Simulation summary

| Compound | Space group | Case | Functional | Remark | Result | expt. |
|---|---|---|---|---|---|---|
| MgTi2Pt2 | P4/mbm | - | MACE-MPA-0 (machine-learned potential) | - | wavenumber of the lowest-lying optical phonon at the Brillouin zone centre (negative if imaginary) 66.18 1/cm | - |
| tantalum trisulphide | #11 | - | rev-vdW-DF2 | - | volume per atom 18.6 A^3/atom | TaS3 (C2/m): volume = 19.46 Å³/atom (293 K, diffraction) |
| Co2NiGa3 | #123 | substitutional Cu on the Co site, 1 in every 8 substituted | DFT-HSE06 | - | mean density of states in a window of roughly ±0.4 eV centred on E_F 0.274 states/eV per atom | - |
| Fe5Ge3 | #229 | - | MACE-MPA-0 (machine-learned potential) | - | volume per atom 12.1 A^3/atom | - |
| La2ScZn | #99 | - | DFT-PBEsol | - | wavenumber of the lowest-lying optical phonon at the Brillouin zone centre (negative if imaginary) 65.39 1/cm | - |
| NaZnSeH | #166 | substitutional Cu on the Zn site, 1 in every 8 substituted | SCAN0 | doubtful | theoretical widest gap in the density of states around E_F 2.134 eV | - |
| Sn2Ge3Se4Te | Cm | (010) surface, 6.1 Å film | DFT-HSE06 | - | theoretical band-gap energy 1.00 eV | - |
| β-tungsten silicide | - | substitutional Fe on the W site, 1 in every 9 substituted | DFT-r2SCAN | - | net μ_spin per cell 2.031 Bohr magnetons; maximum local spin moment 2.095 Bohr magnetons | - |
| TaRuAu | #107 | (110) surface plane, 11.7 Å thick layer | DFT-r2SCAN | - | theoretical band-gap energy 0.00 eV | - |
| Ni9ZnGa2 | #123 | - | DFT-r2SCAN | - | unit-cell parameter a 3.535 angstrom; cell parameter along the c axis 10.63 angstrom | - |
| Cd2Hg3Te5 | #44 | (100) surface plane, 9.2 Å thick layer | BEEF-vdW | - | ionization potential (IP) 5.28 eV | - |
| Ti2Co3Pt3 | #166 | - | DFT-r2SCAN | doubtful | C13 100.7 GPa; C33 407.4 GPa; C44 101.4 GPa; maximum local spin moment 1.465 Bohr magnetons; ν_H 0.268; longitudinal acoustic velocity (polycrystalline average) 5.332 km s⁻¹ | - |
| Mg3Se2S | #8 | - | DFT-PBEsol | - | volume per atom 24.9 A^3/atom | - |
| β-cadmium(II) oxalate | - | - | DFT-HSE06 | - | theoretical widest gap in the density of states around E_F 5.235 eV; theoretical E_LUMO − E_HOMO 5.235 eV | - |
| yttrium oxytungstate | #136 | substitutional Sr on the Y site, 1 in every 8 substituted | DFT-r2SCAN | - | substitution energy E_sub 4.58 eV | - |
| BiIn2GaS6 | #11 | - | DFT-HSE06 | - | theoretical band-gap energy 2.70 eV | - |
| La3Rh2 | #148 | substitutional Zr on the La site (4-fold site), 1 in every 18 substituted | DFT-HSE06 | - | substitution energy E_sub 0.61 eV | - |
| MnPt3O8 | #166 | nanosheet, 1L | r2SCAN+rVV10 | not the ground state | formation energy -0.85 eV atom⁻¹ | - |
| La2AgGa10 | #12 | - | DFT-PBEsol | - | mean density of states in a window of roughly ±0.4 eV centred on E_F 0.310 states/eV per atom | - |
| Ti2CoGa3 | #194 | - | r2SCAN+rVV10 | - | mean density of states in a window of roughly ±0.4 eV centred on E_F 0.515 states/eV per atom; spin polarization ratio near the Fermi energy 4.78 %; maximum local spin moment 0.983 Bohr magnetons | - |
| Co2NiCu5 | #25 | neutral Cu-on-Co antisite (site 2 of 2), 32-atom supercell, referenced to the pure elements | DFT-PBEsol | - | formation energy 0.06 eV | - |
| BaThP2O8 | C2/c | As substituting for P, 1 in 8 | LC-ωPBE | - | theoretical widest gap in the density of states around E_F 13.07 eV; theoretical E_LUMO − E_HOMO 13.07 eV | - |
| Y2Sb4O8BrCl | #139 | - | DFT-HSE06 | - | theoretical band-gap energy 1.50 eV | - |
| AgCu3In | P-1 | - | PET-OMat-S (machine-learned potential) | - | volume per atom 15.3 A^3/atom | - |
| HfZrS4 | Cm | - | r2SCAN+D3(BJ) | - | excess enthalpy over a mechanical mixture of P63mc ZrS2 and P63mc HfS2 1.006 meV/atom | - |
| CrNbF6 | P4/mmm | - | DFT-PBEsol | - | volume per atom 15.7 A^3/atom | CrNbF6 (I4/mmm): volume = 16.22 Å³/atom (293 K, diffraction) |
| InAl2NAs2 | Cm | (010) surface, 5.6 Å film | DFT-PBEsol | - | ionization potential (IP) 5.08 eV | - |
| InS | Pnnm | - | DFT (LDA) | - | theoretical widest gap in the density of states around E_F 1.557 eV; theoretical E_LUMO − E_HOMO 1.557 eV | band gap = 1.9 eV (single crystal, 300 K, optical measurements) |
| CsCaHF2 | #123 | substitutional Sr on the Cs site, 1 in every 8 substituted | DFT-HSE06 | doubtful: it includes the strain energy of another functional's geometry | substitution energy E_sub 2.03 eV | - |
| HfZrTiIn | #47 | - | BEEF-vdW | - | volume per atom 20.9 A^3/atom | - |
| Ta2Mo3S10 | - | neutral S-on-Mo antisite (site 3 of 3) in a sheet, simulation box of 30 atoms | DFT-HSE06 | - | theoretical widest gap in the density of states around E_F 0.795 eV; theoretical E_LUMO − E_HOMO 0.000 eV | - |
| Cu2In2S3Te | C2 | Pb substituting for Cu, 1 in 8 | DFT (LDA) | doubtful: it includes the strain energy of another functional's geometry | substitution energy E_sub 0.99 eV | - |